rocksalt SiC | GGA-PBEsol | volume 8.2 Å³ per atom; vs observed: SiC (R3m): volume = 10.33 Å³/atom (diffraction)
SrI2 (space group Fm-3m) | GGA-PBEsol | volume 41.2 Å³ per atom; vs observed: SrI2 (Pbca): volume = 41.18 Å³/atom (diffraction)
Nb3Sb (space group Pm-3n) | revPBE | volume 18.9 Å³ per atom; vs observed: volume = 18.24 Å³/atom (diffraction)
B1 LiCl | DFT-LDA | volume 15.4 Å³ per atom; vs observed: volume = 17.00 Å³/atom (diffraction)
Mo3Ta (space group Cmmm) | LAK | volume 16.9 Å³ per atom
ZrSiC2 (space group P3m1), (0001) biaxial strain, ε = -4.5% | GGA-PBEsol | volume 12.5 Å³ per atom
Bi2La3Sr (space group Immm) | SevenNet-0 (machine-learned potential) | volume 35.6 Å³ per atom
ordered Ge0.75Si0.25 (space group P-4m2), under uniaxial strain of +1.5% in the [001] direction | r²SCAN | volume 22.2 Å³ per atom
GaScYN3 (space group P3m1), (0001) biaxial strain, ε = -2.25% | PET-MAD-S 1.6 (machine-learned potential) | volume 11.3 Å³ per atom
ZnTe | PET-MAD-S 1.6+D3(BJ) (machine-learned potential) | volume 28.0 Å³ per atom; vs observed: volume = 28.22 Å³/atom (diffraction)
cubic antiperovskite Sr3NAs | DFT-LDA | volume 24.9 Å³ per atom
CdPb3Te4 (space group R-3m) | PET-OMAD-S (machine-learned potential) | volume 31.7 Å³ per atom
Nb3Ag (space group Cmmm) | GGA-PBEsol | volume 17.2 Å³ per atom
GaP | PET-OMAD-S (machine-learned potential) | volume 20.1 Å³ per atom; vs observed: volume = 20.24 Å³/atom (diffraction)
zinc-blende GaAs (space group F-43m), at 8 GPa | PET-OMAD-S (machine-learned potential) | volume 20.6 Å³ per atom; vs observed: GaAs (F-43m) at ambient pressure: volume = 22.59 Å³/atom (diffraction)
L12 ScAl3 (space group Pm-3m) | GGA-PBEsol | volume 16.9 Å³ per atom